{"compound": "tetragonal ZrOS", "method": "r²SCAN", "V/N [A^3/atom]": 14, "experimental value": "ZrOS (P213): volume 15.40 Å³/atom (diffraction)"}
{"compound": "trigonal ordered Hg0.125Zn0.875Se", "space_group": "P3m1", "method": "PET-MAD-S 1.6 (machine-learned potential)", "V/N [A^3/atom]": 24}
{"compound": "In4PSb3", "space_group": "R3m", "method": "PET-OMAD-S (machine-learned potential)", "V/N [A^3/atom]": 32}
{"compound": "1T-SiTe2", "space_group": "P-3m1", "system": "+2% uniaxial strain along [11-20]", "method": "HSE06+D3(BJ)", "V/N [A^3/atom]": 26}
{"compound": "beta-TeO3", "system": "at 4 GPa", "method": "r²SCAN", "V/N [A^3/atom]": 11, "experimental value": "TeO3 (R-3c) at ambient pressure: volume 11.27 Å³/atom (diffraction)"}
{"compound": "Zr2SbS", "space_group": "R3m", "method": "r2SCAN+rVV10", "V/N [A^3/atom]": 21}
{"compound": "cristobalite-type AlPO4", "space_group": "I-4", "system": "+1.5% uniaxial strain along [100]", "method": "LDA", "V/N [A^3/atom]": 14, "experimental value": "unstrained AlPO4 (P3121): volume 12.86 Å³/atom (diffraction)"}
{"compound": "tetragonal ZnHg2MgS4", "space_group": "I-42m", "method": "HSE06", "V/N [A^3/atom]": 23}
{"compound": "tetragonal CuPt3", "space_group": "P4/mmm", "method": "HSE06", "V/N [A^3/atom]": 14}
{"compound": "D019 Al3Ti", "method": "vdW-DF3-opt2", "V/N [A^3/atom]": 16}
{"compound": "hexagonal Sc2GeTe", "space_group": "P63/mmc", "method": "revTPSS", "V/N [A^3/atom]": 23}
{"compound": "Ti5MoN6", "space_group": "P-62m", "method": "PET-OMat-S (machine-learned potential)", "V/N [A^3/atom]": 10}
{"compound": "monoclinic CaBa2B2Se6", "space_group": "C2/m", "method": "PBEsol", "V/N [A^3/atom]": 27}
{"compound": "orthorhombic ordered CsCl0.2I0.8", "space_group": "Immm", "method": "HSE06", "V/N [A^3/atom]": 56}
{"compound": "tetragonal Ni2Nb", "space_group": "I4/mmm", "method": "BLYP", "V/N [A^3/atom]": 14}
{"compound": "rhombohedral Mo3C2P", "space_group": "R32", "method": "LDA", "V/N [A^3/atom]": 11}